Na2ZrGeO5 (P21/c): calculated and measured properties

Volume: calculated: DFT (r2SCAN) 13.2 Å³/atom | lab: 13.09 Å³/atom (diffraction)